Simulation summary

Within BEEF-vdW, Ba2ScFeO6 (space group P4/mmm) (parallel magnetic moments) is found to have a volume of 13.5 Å³ per atom.
CrIr3 (space group Pm-3m) (uniaxially strained by -0.75% along [111]) was studied in OFR2, where its volume equals 13.5 Å³ per atom.
Within DFT-PBEsol, Ge2Si9C5 (space group R3m) is found to have a volume of 14.2 Å³ per atom.
Within r2SCAN+D3(BJ), V2CAs2 (space group R-3m) ((0001) plane strained biaxially by -1.5%) is found to have a volume of 14.3 Å³ per atom.
Within DFT-r2SCAN, RuCo2Ni2Si10 (space group R3m) (under an applied pressure of 6 GPa) is found to have a volume of 12.7 Å³ per atom.
Within DFT-PBEsol, RbSrSb (space group P63/mmc) is found to have a volume of 35.7 Å³ per atom.
Within DFT-r2SCAN, Cu2HgGeTe4 (space group Ama2) is found to have a volume of 29.0 Å³ per atom.
cubic perovskite rubidium nickel trifluoride was studied in SevenNet-0 (machine-learned potential), where its volume equals 14.2 Å³ per atom. Experimentally, RbNiF3 (P63/mmc) has a volume of 14.10 Å³/atom (diffraction).
Within vdW-DF-cx, BaLa2Ir (space group R-3m) ((0001) plane strained biaxially by -1%) is found to have a volume of 36.3 Å³ per atom.
TaWMo2Se8 (space group P-6m2) ((0001) plane strained biaxially by -3%) was studied in r2SCAN+rVV10, where its volume equals 20.1 Å³ per atom.
Sr2RuMnO6 (space group P4/mbm) was studied in DFT-PBEsol (remark: doubtful), where its volume equals 11.4 Å³ per atom.
Ti6IrBi (space group Pm-3) (under an applied pressure of 6 GPa) was studied in vdW-DF-C09, where its volume equals 15.9 Å³ per atom.